Calculated properties

Crystal, Space group, Case, Theory, Remark, Result, experimental value
rock-salt KF, -, -, DFT (PBEsol), -, Poisson's ratio νH in the Hill approximation 0.272; longitudinal wave velocity of the polycrystalline aggregate 4.749 km/s; transverse elastic wave velocity in the polycrystal 2.659 km/s; Debye temperature from elastic constants 331.9 K, "Poisson's ratio 0.275 (rock salt, 295 K, Hill average of single-crystal constants, ultrasonic pulse), longitudinal speed of sound 4.64 km/s (298 K), transverse speed of sound 2.549 km/s (rock salt, 300 K, Hill average of single-crystal constants, ultrasonic pulse), Debye temperature 332.8 K (NaCl structure, from elastic constants, near 0 K)"
rhombohedral W5Ti3, #155, -, DFT (r2SCAN), -, min. optical phonon freq. at Γ (imag. as negative) 90.88 cm⁻¹, -
tetragonal Pd2GeSi, #123, -, PET-OMat-S (machine-learned potential), without LO-TO splitting, highest phonon wavenumber at q = 0 (without LO–TO splitting) 281 cm⁻¹, -
cubic RbNa3Br4, #221, -, DFT (LDA), -, effective mass of electrons 0.32 mₑ, -
Na2Te, Fm-3m, at 6 GPa, DFT (PBEsol), -, atomic volume 26.1 Å3/atom, Na2Te (Fm-3m) at ambient pressure: volume 32.60 Å³/atom (diffraction)
rock-salt SrS, -, -, PBEsol on HSE06 bands with spin–orbit coupling, -, spherically averaged electron mobility μn (300 K) 55.88 cm2/V·s; average in-plane electron mobility at 300 K (strain plane) 55.88 cm2/V·s; electron mobility μe normal to the strain plane at 300 K 55.88 cm2/V·s, -
wurtzite ZnO, #186, -, RPBE, -, atomic volume 12.7 Å3/atom, "volume 11.90 Å³/atom (298 K, diffraction)"
cubic Sr6SnPbO2, #225, -, PBEsol+D3(BJ), -, atomic volume 25.6 Å3/atom, -
hexagonal close-packed Y, -, at p = 3 GPa, AM05, -, mean density of states in a window of roughly ±0.2 eV centred on EF 1.881 states/eV per atom; ⟨vF⟩ 2.688 10⁵ m/s, -
zinc-blende MgTe, -, -, DFT (LDA), -, Hill shear modulus 12.27 GPa; E_VRH 33.31 GPa; second-order elastic constant C11 48.42 GPa; second-order elastic constant C12 34.08 GPa; second-order elastic constant C44 17.58 GPa; frequency of the highest optical mode at Γ in the computed cell 286.5 cm⁻¹, -
antifluorite Na2Se, #225, +0.5% (111) biaxial strain, PBE0@PBE, -, calculated electronic band gap 3.61 eV, -
rock-salt RbCl, #225, -, DFT (PBE), -, longitudinal wave velocity of the polycrystalline aggregate 3.025 km/s; transverse elastic wave velocity in the polycrystal 1.694 km/s; Debye temperature from elastic constants 167.5 K, "longitudinal speed of sound 3.08 km/s (298 K), transverse speed of sound 1.62 km/s (B1, polycrystal), Debye temperature 165 K (calorimetric, limit T to 0 K)"